Simulation summary

PtPdIn intermetallic (C2/m) was studied in DFT (PBEsol), where its volume equals 16.3 Å^3/atom.
The point defect Nb$_{Hf}$ in Sc$_{3}$HfPd$_{4}$ intermetallic (R$\bar{3}$m) (1 in 4) was studied in PET-MAD-S 1.6 (machine-learned potential), where its substitutional energy equals 1.37 eV.
The (1 1 0) face of TiPd$_{3}$Zn$_{2}$ intermetallic (P4/mmm) (8.1 Å film) was studied in HSE06 hybrid DFT, where its calculated bandgap equals 0.00 eV.
Within HSE06 hybrid DFT, the (10$\bar{1}$0) face of Zr$_{3}$Co$_{2}$PtAl$_{3}$ intermetallic (P$\bar{6}$2m) (12.0 Å film) is found to have a calculated bandgap of 0.00 eV.
Within DFT-LDA, the point defect In$_{Zn}$ (site 3 of 3) in MgZn$_{3}$Se$_{3}$Te (R3m) (1 in 12) is found to have a calculated widest gap in the density of states around E$_{F}$ of 0.641 eV and a calculated E$_{LUMO}$ − E$_{HOMO}$ of 0.000 eV.
KCuTe (potassium copper telluride) (P$\bar{6}$m2) was studied in DFT (PBEsol), where its volume equals 28.0 Å^3/atom. When KCuTe (P63/mmc) is measured, the volume is 28.57 Å³/atom (diffraction).
A freestanding sheet of TaMoS$_{3}$Se (Pmc2$_{1}$) (1 layer) was studied in r2SCAN+D3(BJ), where its calculated bandgap equals 0.00 eV.
Within DFT (PBEsol), InAl$_{2}$NP$_{2}$(1 0 0) (I$\bar{4}$m2) (7.5 Å film) is found to have an EA of 4.22 eV.
SnGe$_{2}$ (tin germanide) (Cm) was studied in HSE06 hybrid DFT (remark: doubtful: the average over energy may be far from the value at the Fermi level itself, and can even change the other way), where its DOS within ~0.4 eV of E$_{F}$ equals 0.043 states/eV per atom.
Within r2SCAN meta-GGA, the (1 0 0) face of AgCuZn$_{2}$ intermetallic (I$\bar{4}$m2) (5.6 Å film) is found to have an electron work function of 4.37 eV.
The point defect Ta$_{Nb}$ (site 1 of 2) in HfNb$_{3}$C$_{4}$ (hafnium niobium carbide) (Cmmm) (1 in 12) was studied in r2SCAN+D3(BJ), where its substitutional energy equals -0.18 eV.
Within BEEF-vdW, a vanadium atom occupying a Ti lattice site (site 1 of 2) in Ti$_{3}$Ni$_{13}$ intermetallic (P$\bar{6}$m2) (11.1% V) is found to have a DOS within ~0.4 eV of E$_{F}$ of 1.065 states/eV per atom, a spin polarization near the Fermi level of -17.66 %, a M$_{tot}$ per cell of 4.837 μB and a highest spin moment of any atom of 0.486 μB.
Within DFT (PBEsol), Y$_{5}$Pd$_{4}$In intermetallic (P4/mmm) is found to have a DOS within ~0.4 eV of E$_{F}$ of 0.673 states/eV per atom.
The neutral point defect V$_{W}$ in a sheet of NbWS$_{2}$Te$_{2}$ (36-atom cell, from the pure elements) was studied in PET-OMat-S (machine-learned potential), where its ΔE$_{f}$ equals 3.63 eV.
Within MACE-MPA-0 (machine-learned potential), In$_{3}$PSb$_{2}$(0 1 0) (Cm) (13.4 Å film) is found to have an E$_{surf}$ of 0.41 J m-2.
Within DFT (PBEsol), the neutral point defect V$_{O}$ (3-fold site) in BaCaRu$_{2}$O$_{8}$ (barium calcium ruthenium oxide) (R$\bar{3}$) (36-atom cell, from the pure elements) (remark: doubtful) is found to have a ΔE$_{f}$ of 2.17 eV.
A (001) thin film of Sc$_{3}$BiTe$_{2}$ (scandium bismuth telluride) (about 12 Å thick (on the ordered crystal's own axes)) was studied in mBEEF, where its electron work function equals 3.35 eV.
Within WC, the (1 0 0) face of SrNiGe$_{2}$ (strontium nickel germanide) (Cmmm) (10.3 Å film) is found to have a DOS within ~0.2 eV of E$_{F}$ of 0.580 states/eV per atom.
The (11-20) surface of AgAl7 (R-3m) (7.2 Å film) was studied in HSEsol, where its calculated bandgap equals 0.00 eV.
Within r2SCAN meta-GGA, the (1 0 0) face of Mg$_{2}$C$_{3}$ (magnesium carbide) (Pnnm) (15.8 Å film) is found to have a calculated E$_{g}$ (direct) of 1.729 eV.
Within HSE06 hybrid DFT, the (1 0 0) face of Li$_{2}$TlMnBr$_{6}$ (lithium thallium manganese bromide) (P$\bar{1}$) (20.8 Å film) (remark: doubtful: the cells may differ in a second way, such as a distortion that only some of them made, so their differences needn't come from the stated change) is found to have a calculated bandgap of 0.54 eV.
Within r2SCAN meta-GGA, the (1 0 0) face of Cu$_{8}$Sn intermetallic (I4/mmm) (7.8 Å film) is found to have an E$_{surf}$ of 1.50 J m-2.
The neutral point defect V$_{Ti}$ in TiMo$_{2}$Al$_{2}$ intermetallic (P4/mbm) (30-atom cell, from the pure elements) was studied in r2SCAN-L (remark: doubtful: it includes the strain energy of another functional's geometry), where its ΔE$_{f}$ equals 3.12 eV.
Within BLYP, the neutral point defect C$_{i}$ in TiTaCu intermetallic (P4/nmm) (24-atom cell, from the pure elements) (remark: doubtful: it includes the strain energy of another functional's geometry) is found to have a ΔE$_{f}$ of -0.49 eV.